formula & symmetry & observed & theory & calculated electronic band gap [eV] \\
\hline
CdBe$_{4}$MgAs$_{4}$ & P-3m1, trigonal & - & HSE06 & 0.2 \\
YLi$_{2}$Ge & Fm-3m, cubic & - & r2SCAN & 0.0 \\
SnI$_{2}$F$_{2}$ & C2/m, monoclinic & - & HSE06 & 1.9 \\
InPa$_{2}$C & P6$_{3}$/mmc, hexagonal & - & r2SCAN & 0.0 \\
TlSbSe$_{2}$ & P2$_{1}$/m, monoclinic & TlSbSe2 (monoclinic, P21): band gap 0.82 eV (single crystal) & r2SCAN+rVV10 & 0.8 \\
PtBa$_{5}$As$_{3}$ & P6$_{3}$/mcm, hexagonal & - & r2SCAN & 0.0 \\
LiNiScAsO6 & R3 & - & r2SCAN+U & 0.8 \\
ZnPbCs$_{2}$F$_{6}$ & Fm-3m, cubic & - & HSE06 with spin-orbit coupling & 5.0 \\
LiAsO3 & P-31m & - & r2SCANh & 5.5 \\
W$_{3}$RbSe$_{3}$ & P6$_{3}$/m, hexagonal & - & r2SCAN & 0.0 \\
Hf3TaO7N & P1 & - & GW (G0W0@r2SCAN) & 4.7 \\
Ag$_{2}$CaSrAs$_{2}$ & P-3m1, trigonal & - & HSE06 & 0.3 \\
BaMnAs2 & Pmm2 & - & r2SCAN & 0.0 \\
Zn2TeS & P-4m2 & ZnS0.5Te0.5 (alloy): band gap 2.36 eV & DD-RSH-CAM with spin-orbit coupling & 2.1 \\
SnGaCs$_{2}$Br$_{6}$ & R3m, rhombohedral & - & r2SCAN+rVV10 & 0.9 \\
CsKTe & F-43m & - & HSE06 & 2.6 \\
defect chalcopyrite CdAl2S4 & I-4 & band gap 3.82 eV (single crystal, 295 K, transmittance and reflectance) & HSE06 & 3.9 \\
Cs2CuPaS4 & Fddd & - & r2SCAN+rVV10 & 1.3 \\
Al$_{2}$Ga$_{2}$InAs$_{5}$ & C2, monoclinic & - & HSE06 & 1.8 \\
Rb2AgAsS4 & P-1 & - & HSE06 & 2.7 \\
LiC$_{6}$I & P3m1, trigonal & - & HSE06 & 0.2 \\
NaBC$_{3}$ & Cmmm, orthorhombic & - & r2SCAN & 0.0 \\
dipotassium carbonate (K$_{2}$CO$_{3}$) & Pmmn, orthorhombic & - & r2SCAN & 4.1 \\
ZnTi$_{5}$Sb$_{3}$ & P6$_{3}$/mcm, hexagonal & - & r2SCAN & 0.0 \\